crystal, symmetry, system, method, remark, mean atomic volume [A^3/atom], observed
PbIr2Ca2, Immm, -, GGA-PBEsol, -, 22.3, -
TiSnBa2O6, Fm-3m, uniaxially strained by -1.5% along [110], rigid-ion Morse (force field), -, 13.3, -
CaH2, Fm-3m, biaxially strained by -1% in the (001) plane, BLYP+D3, -, 12.9, "unstrained CaH2 (Pnma): volume = 12.23 Å³/atom (293 K, diffraction)"
KBe2F5, C2, -0.5% uniaxial strain along [001], GGA-PBEsol, -, 13.3, -
A15 Cr3Si, -, -, SCAN, -, 11.1, volume = 11.81 Å³/atom (diffraction)
SnC, P3m1, -, PET-MAD-S 1.6+D3(BJ) (machine-learned potential), -, 15.9, -
CoScBaO6, P312, -, GGA-PBEsol, -, 14.6, -
Sc2Pt8P, P4/mmm, at 3 GPa, GGA-PBEsol, -, 15.2, -
Ti8W, I4/mmm, -, r²SCAN, -, 17.0, -
Co12Ti3Ta, Immm, 1.5 GPa, EAM (force field), doubtful: it relaxed to a cell whose proportions differ from the given one's by over 8%, 12.5, -
Sc4SrBaO8, P-31m, -, MACE-MPA-0 (machine-learned potential), -, 17.2, -
PtBa2O2F2, I4/mmm, biaxially strained by -2.4% in the (110) plane, GGA-PBEsol, -, 16.5, -
In2Te, Cmcm, 2 GPa, r²SCAN, -, 29.0, -
Al3Ir7, C2/m, -, PET-OMat-S (machine-learned potential), -, 14.2, -
Al3Cu3Ni, R3m, -, GGA-PBEsol, -, 12.7, -
TiZrCa2O6, P4/mmm, -, rigid-ion Morse (force field), -, 12.8, -
CuCN, P6mm, biaxially strained by +2.4% in the (11-20) plane, GGA-PBEsol, -, 15.4, -
GeCO4, I-4, -, vdW-DF-cx, -, 10.8, -
MnK3Cl5, I4/mcm, spin polarisation off, r²SCAN, -, 27.3, -
GaZn3Sr4, Pmm2, -, r²SCAN, -, 31.2, -
BeSrCaFeO6, F-43m, -, r²SCAN, -, 12.4, -
MnCsC3N3, Fm-3m, uniaxially strained by -2.25% along [111], GGA-PBEsol, -, 15.4, -
Pb3P2Se6, P-3, -, r²SCAN, -, 28.9, -
NbLa3O7, Cmcm, uniaxially strained by +2.4% along [010], r²SCAN, -, 15.2, unstrained NbLa3O7 (Cmcm): volume = 15.01 Å³/atom (diffraction)